Calculated properties

FeBe4 [I4/m]
functional: r2SCAN
magnetic moment per atom: 0.00 μ_B/atom

SbAsTe3 [C2/m]
functional: HSE06
calculated min. direct gap: 0.64 eV

SrCaTa3NbSi8O28 [P1]
functional: at 0 K, r2SCAN
largest clamped electro-optic coefficient: 42.82 pm/V
maximum clamped n³r/ε (ε along the applied field): 11.07 pm/V
maximum clamped electro-optic figure of merit n³r: 261.3 pm/V

Nb5C4N [I4/m]
functional: r2SCAN
formation energy from the elements: -0.75 eV atom⁻¹

CaSc3O5(012) surface [Cmcm]
functional: r2SCAN
WF: 3.68 eV

LiGeAsO5 [P-1], temperature: 300
functional: Boltzmann equation in PET-MAD, on a structure that the potential relaxed and DFT didn't
relative weight of the Wigner coherence term in κ_lat at 300 K (BTE with an ML interatomic potential): 2.22 %
relative contribution of four-phonon processes to the scattering of heat-carrying modes at 300 K, from the Boltzmann transport equation with a machine-learned potential: 3.3 %
phonon mean free path at 50% cumulative lattice thermal conductivity at 300 K (BTE, machine-learning potential): 78.2 nm
lattice thermal conductivity along the a axis at 300 K from the Boltzmann transport equation with a machine learning interatomic potential: 26.58 W/m·K
lattice thermal conductivity κ_b at 300 K from BTE calculations with an ML potential: 25.76 W/m·K
κ_ph ∥ c (300 K, BTE, ML potential): 15.17 W/m·K

V5Se2S6 [C2/m], (110) surface
functional: r2SCAN
γ_surf: 0.44 J m-2

Zr3Nb3O [Fd-3m]
functional: r2SCAN
calculated electronic band gap: 0.00 eV

ThOSe [P4/nmm]
functional: r2SCAN+rVV10
volume: 19.0 A^3/atom
experiment: volume = 18.88 Å³/atom (100 K, diffraction)

6H-AlAs
functional: HSE06
calculated min. direct gap: 2.76 eV
calculated electronic band gap E_g with SOC included: 2.20 eV
experiment: AlAs (F-43m): smallest direct gap = 3.13 eV (Γ point); AlAs (cubic, F-43m): band gap = 2.16 eV (indirect)

KNbMo2Si6N12 [P-62m], temperature: 300
functional: r2SCAN
r2SCAN BTE 4ph share of heat-carrying phonon scattering at T = 300 K: 4.3 %
phonon MFP at 50% of cumulative κ_L at 300 K from the Boltzmann transport equation with r2SCAN: 82.8 nm

ZnGeTe2 [P3m1]
functional: G0W0 from r2SCAN, with spin-orbit coupling where it matters, at 300 K
hole DOS effective mass (G0W0): 1.40 m_0

LiN2 [R-3m]
functional: vdW-DF3-opt2
volume: 9.3 A^3/atom

Ba2GeP4 [I-42d], temperature: 600, bands: hse06, carriers: electrons, doping: 19
functional: phonons at Γ and the response to a field (r2SCAN)
AMSET input static dielectric constant ε_0: 17.2
polar phonon effective energy ħω_eff: 20 meV

Be2GeO4 [P21/c], (001) surface
functional: r2SCAN
γ_surf: 0.83 J m-2

SrCa2PbSe4 [P4/mmm], wavelength: 980, thickness: 1000, diameter: 20, bias: 1, gap: HSE06, bands: hse06
functional: AMSET (on HSE06's bands)
electron mobility in the photodiode: 523.0 cm2/V·s
hole mobility in the photodiode: 245.0 cm2/V·s

Zr4C3 [C2/c], spin-orbit: if heavy
functional: r2SCAN
phonon-limited resistivity at 300 K along the most conductive direction (r2SCAN, with any spin-orbit correction): 19.06 μΩ cm
resistivity along the most resistive direction divided by that along the least resistive (r²SCAN, any spin-orbit correction included): 1.56
Ziman resistivity ρ_e-ph at T = 77 K (r²SCAN plus SOC correction, if any): 1.63 μΩ cm
temperature coefficient of the phonon-limited resistivity at 300 K (r2SCAN, with any spin-orbit correction): 0.478 % per K
Drude scattering time τ at 300 K: 21.2 fs
r2SCAN plasma frequency: 3.12 eV

HfMnCo4Al2 [P4/mmm], double counting: fixed, bands: r2scan, kelvin: 600
functional: r2SCAN+DMFT at 600 K with a fixed double counting
remark: with mostly assumed scattering
thermoelectric power factor S²σ of the paramagnetic phase at 600 K from DMFT: 3.0 μW/(cm K²)
paramagnetic DMFT electronic thermal conductivity at 600 K: 8.1 W/m·K

CdNiPtO4 [P4_122]
functional: r2SCAN+U
bulk elastic modulus: 170 GPa

Cs2AgNbTe4 [C2]
functional: r2SCAN+rVV10
formation energy from the elements: -0.81 eV atom⁻¹

Pb2CdMn2Se3Br4 [C2/m], wavelength: 193
functional: HSE06
refractive index n at 193 nm from the HSE06 band structure: 1.80
HSE06 birefringence at 193 nm: 0.309

MnOsAl3 [I4mm]
functional: r2SCAN
maximum on-site magnetic moment: 3.08 μ_B
μ_0M_s: 0.00 T
modulus of the electron spin polarization P(E_F): 0.00 %
ferromagnetic stabilization energy relative to the lowest competing magnetic order: -10 meV per magnetic atom

kesterite-type Cu2ZnSiTe4
functional: HSE06
calculated electronic band gap: 1.42 eV
experiment: Cu2ZnSiTe4 (tetragonal, I-42m): band gap = 1.47 eV

Sc4MgAg3 [Pmmm]
functional: r2SCAN
r2SCAN plasma frequency: 3.79 eV
ρ(300 K) for 8 nm × 8 nm wire from r2SCAN: 39.5 μΩ cm
electrical resistivity due to phonon scattering at 77 K, calculated with Ziman's formula and the r2SCAN functional: 7.41 μΩ cm
Drude relaxation time at 300 K (r2SCAN): 8.8 fs
temperature coefficient of resistivity (TCR) due to electron-phonon scattering at 300 K: 0.352 % per K
r2SCAN electrical resistivity anisotropy ratio (max/min): 1.42